Computed values

HSE06 with independent particles gives delafossite AgScO2 in R-3m, rhombohedral (wavelength: 193) an absorption coefficient α at λ = 193 nm from the HSE06 band structure of 59.75 per μm, a HSE06 high-frequency dielectric constant in the independent-particle approximation of 4.54 and an Abbe number νd calculated with HSE06 bands of 18.6.
HSE06 with independent particles predicts that CsSi8H in P2/m, monoclinic (wavelength: 193) has an absorption coefficient α at λ = 193 nm from the HSE06 band structure of 168.56 per μm and a HSE06 high-frequency dielectric constant in the independent-particle approximation of 9.37.
HSE06 with independent particles predicts that β-tantalum oxynitride in P2_1/c, monoclinic (wavelength: 193) has an absorption coefficient α at λ = 193 nm from the HSE06 band structure of 71.01 per μm, a HSE06 high-frequency dielectric constant in the independent-particle approximation of 6.65 and an Abbe number νd calculated with HSE06 bands of 18.4.
HSE06 with independent particles gives eskolaite (chromia) (wavelength: 193) an absorption coefficient α at λ = 193 nm from the HSE06 band structure of 50.69 per μm, a HSE06 high-frequency dielectric constant in the independent-particle approximation of 4.79 and an Abbe number νd calculated with HSE06 bands of 26.3. Experiment gives it an electronic permittivity of 6.5 (square of refractive index).
HSE06 with independent particles predicts that magnesium tantalate in P4_2/mnm, tetragonal (wavelength: 193) has an absorption coefficient α at λ = 193 nm from the HSE06 band structure of 64.46 per μm, a HSE06 high-frequency dielectric constant in the independent-particle approximation of 4.20 and an Abbe number νd calculated with HSE06 bands of 31.7.
HSE06 with independent particles gives gamma-tellurium dioxide (wavelength: 193) an absorption coefficient α at λ = 193 nm from the HSE06 band structure of 60.01 per μm, a HSE06 high-frequency dielectric constant in the independent-particle approximation of 4.05 and an Abbe number νd calculated with HSE06 bands of 23.9. In the lab, TeO2 (alpha, tetragonal paratellurite, P41212) shows an electronic permittivity of 5.38 (single crystal, along c, 300 K, FT-IR reflectance).
HSE06 with independent particles gives CaLaFeO4 in Cmc2_1, orthorhombic (wavelength: 193) an absorption coefficient α at λ = 193 nm from the HSE06 band structure of 48.88 per μm, a HSE06 high-frequency dielectric constant in the independent-particle approximation of 4.15 and an Abbe number νd calculated with HSE06 bands of 25.8.
HSE06 with independent particles predicts that spinel MgRh2O4 in Fd-3m (wavelength: 193) has an absorption coefficient α at λ = 193 nm from the HSE06 band structure of 22.38 per μm, a HSE06 high-frequency dielectric constant in the independent-particle approximation of 4.98 and an Abbe number νd calculated with HSE06 bands of 17.1.